Within GW (G0W0 from PBE), half-Heusler LiZnP is found to have a calculated energy gap of 1.84 eV. Measurements on it find a band gap of 2.04 eV (optical measurement at room temperature).